First-principles data

compound	space group	case	method	remark	result	experimental value
nickel ditelluride	C2/m	cobalt substitutional on nickel, -0.75% biaxial strain in the (10-10) plane, 1/8 doping	PBE+D2	-	density of states within about 0.4 eV of the Fermi level 0.513 states/eV per atom	-
sodium ferrite	C2/m	cadmium substitutional on iron, 1 of 8 replaced	DFT-PBE	-	net spin moment of the cell 6 μB; largest spin moment on one atom 3.632 μB	-
ordered WS1.2Se0.8	Cm	2D sheet, 1 monolayer	PBE+D3(BJ)	-	hole mass (harmonic mean over directions) 0.443 m_e	-
rock-salt TaC	Fm-3m	neutral H interstitial, 32-atom cell, Ta-rich	DFT (r2SCAN)	doubtful	defect formation energy 2.0 eV	-
TiTaAl6	Cmmm	neutral Ta vacancy, 32-atom cell, from the pure elements	rSCAN	doubtful: it includes the strain energy of another functional's geometry	defect formation energy 2.3 eV	-
aluminium oxide	R-3	(11-20) facet, 4.8 Å thick layer	DFT-PBE	-	electron affinity 3.4 eV	Al2O3 (amorphous): electron affinity = 3 eV
CdGa4As4Se	Cm	zinc substitutional on gallium (site 2 of 4), 1 of 12 replaced	DFT-PBE	-	lattice constant a 7.122 Å; lattice constant b 4.111 Å; lattice constant c 17.16 Å; mean distance from the doped site to its 4 nearest neighbours 2.479 Å; change in volume per atom -0.489 %	-
MoSSe	-	chlorine substitutional on selenium in a sheet, doped with 14.3% chlorine	HSEsol	doubtful	work function 3.9 eV	-
α-Sn	Fd-3m	-	DFT (r2SCAN)	-	volume 35 Å³/atom	volume = 34.19 Å³/atom (diffraction)
MgCr2Se4 (magnesium chromium selenide)	Fd-3m	-	DFT-PBE	-	largest spin moment on one atom 3.177 μB	-
BCT-zinc(II) oxide	-	(100) facet, 8.3 Å thick layer	DFT (LDA)	-	surface energy 0.8 J/m2	-
antifluorite dimagnesium silicide	-	arsenic substitutional on silicon, 1 of 8 replaced	mBJ	-	calculated widest gap near the Fermi level 0.355 eV; calculated gap between filled and empty levels 0.000 eV	undoped Mg2Si (antifluorite, Fm-3m): band gap = 0.77 eV (0 K, indirect)
TaNbCN	Pmm2	tungsten substitutional on niobium, 1 of 8 replaced	DFT (r2SCAN)	doubtful: it includes the strain energy of another functional's geometry	substitution energy 0.8 eV	-
Bi2InSbS2Te4	-	lead substitutional on bismuth (site 2 of 2) in a sheet, 1 of 4 replaced	PET-OMat-S (machine-learned potential)	-	substitution energy 0.0 eV	-
WMo3S5Se3	Pm	-	r2SCAN+rVV10	-	hole mass (harmonic mean over directions) 0.823 m_e	-
PbSi3CGe3	Cm	(010) facet, 7.7 Å thick layer	DFT (LDA)	-	density of states within about 0.2 eV of the Fermi level 0.283 states/eV per atom	-
ordered InTe0.5Se0.5	-	2D sheet	PBE+D3(BJ)	-	ionization energy 5.2 eV	-
dicobalt germanide	Pnma	arsenic substitutional on germanium, doped with 25% arsenic	DFT-PBEsol	-	lattice constant a 4.989 Å; lattice constant b 3.754 Å; lattice constant c 7.126 Å; mean distance from the doped site to its 10 nearest neighbours 2.433 Å; change in volume per atom 0.362 %	-
LaNiSi (lanthanum nickel silicide)	I41md	(110) facet, 5.9 Å thick layer	DFT-PBE	-	work function 3.3 eV	-
BaSrNb2O6	P4/mmm	-	MACE-MPA-0 (machine-learned potential)	-	volume 14 Å³/atom	-
Bi2Sb2SeSTe4	Cm	2D sheet, 1 monolayer	optB88-vdW	doubtful	electron affinity 5.1 eV	-
ordered Ge0.5Si0.5O2	C2221	-	DFT-PBE	-	energy of formation -2.2 eV/atom	-
Ga2AlP3 (gallium aluminum phosphide)	Imm2	neutral interstitial hydrogen, 30-atom supercell	rSCAN	-	calculated widest gap near the Fermi level 1.656 eV; calculated gap between filled and empty levels 0.000 eV	-
tetragonal WSi2	I4/mmm	(001) surface, 11.7 Å film	AM05	doubtful: it includes the strain energy of another functional's geometry	surface energy 2.8 J/m2	-
FeCoSeTe	Pmm2	2D sheet, 1 monolayer	DFT (LDA)	doubtful	work function 3.9 eV	-
α-arsenic(III) telluride	-	-	DFT (r2SCAN)	-	calculated band gap 0.5 eV	band gap = 1.0 eV (298 K)
cinnabar cadmium(II) telluride	-	(10-10) facet, 17.0 Å thick layer	DFT-PBEsol	-	electron affinity 4.2 eV	CdTe (F-43m): electron affinity = 4.28 eV
PtPdGeSi	Pmc21	(110) facet, 9.3 Å thick layer	vdW-DF-C09	doubtful: it includes the strain energy of another functional's geometry	surface energy 1.5 J/m2	-
NbMoS3Se	P3m1	-	r2SCAN+D3(BJ)	-	lattice constant a 3.280 Å; lattice constant c 12.43 Å	-
LiIrGa2	-	(110) film, about 8 Å thick, with Ag for the outermost Li	DFT-PBEsol	-	calculated band gap 0.0 eV	-
NbSi2C3	P3m1	neutral silicon vacancy (site 1 of 2), 24-atom supercell	DFT-PBE	doubtful	density of states within about 0.4 eV of the Fermi level 0.401 states/eV per atom	-
Na3Li3Cl4I2	P2/m	(110) surface, 10.4 Å film	HSE06@PBE	-	calculated smallest direct gap 4.210 eV	-